Computed values

Formula; Symmetry; System; Method; Remark; Result; measured
Ga2AlTi6N3; C2/m, No. 12; C2/m ordering, 33% unlike pairs; DFT-PBEsol; -; E_form -1.27 eV/atom; -
ordered Mo0.5W0.5IrCo2; Amm2, No. 38; -; vdW-DF-cx; doubtful: it includes the strain energy of another functional's geometry; E_form -0.18 eV/atom; -
FeNi3Pt4; I4/mmm; -; PBEsol+DMFT; -; "maximum long-time d-shell magnetic moment in the paramagnetic phase 2.772 μB; largest instantaneous d-electron local moment 2.962 μB"; -
Cu9NiPt2; Cmmm, No. 65; (001) biaxial strain, ε = +4.5%; DFT-PBEsol; -; "average DOS within approximately ±0.4 eV of the Fermi level 0.533 states/eV per atom; energy difference ΔE with respect to the unstrained lattice 14.30 meV atom⁻¹; direction-averaged in-plane stress σ_ip (positive for tension) 3.764 GPa"; -
MgSbTe2I; C2/m, No. 12; -; DFT-PBEsol; -; conduction-band effective mass 0.25 m₀; -
BiLuSr2O6; C2/m, No. 12; (010) biaxial strain, ε = +1.6%; hybrid DFT (HSE06); -; "distance from Lu to its farthest first-shell neighbor 2.250 angstrom; strain along the (010) plane normal -1.083 %"; -
Al6PtCo3Ru2; P4/mmm, No. 123; -; DFT-PBEsol; -; average volume per atom 12.5 Å^3/atom; -
tetragonal WNiSr2O6; -; -; DFT-PBEsol; -; largest atomic spin magnetic moment 1.565 μB; ordered moment 1.9 μB (tetragonal B-site ordered double perovskite, for Ni, 1.5 K, neutron powder diffraction)
SnY2MgO6; P-6m2, No. 187; -; r2SCAN0; -; theoretical direct band gap 3.446 eV; -
Tl3Ti5; Cmmm, No. 65; -; PET-OMat-S (machine-learned potential); -; average volume per atom 19.3 Å^3/atom; -
Cr5Mn3; Im-3m, No. 229; -; PET-OMat-S (machine-learned potential); -; bulk modulus B 191 GPa; -
Pt16ZrBi; C2/m; -; SOGGA11; -; average volume per atom 15.8 Å^3/atom; -
MnFeAu4Zn2; P4/mmm; -; PET-OMat-S (machine-learned potential); -; bulk modulus B 119 GPa; -
ordered Ga0.6Al0.4P0.8Sb0.2; Imm2, No. 44; -; hybrid DFT (HSE06); -; "cell parameter a 3.960 angstrom; unit-cell parameter b 3.963 angstrom; c 28.01 angstrom; ρ_calc 3.843 g/cc; mean nearest-neighbor separation 2.407 angstrom; minimum first-shell distance around Ga 2.389 angstrom"; -
Sr2VS4; I4/mmm; -; PBEsol+DMFT; -; "maximum long-time d-shell magnetic moment in the paramagnetic phase 0.775 μB; largest instantaneous d-electron local moment 1.873 μB; quasiparticle mass enhancement 1.754"; -
NiMg2O4; Cmmm, No. 65; in the Mg2PdO4 lattice; hybrid DFT (HSE06); doubtful; conduction-band effective mass 0.78 m₀; -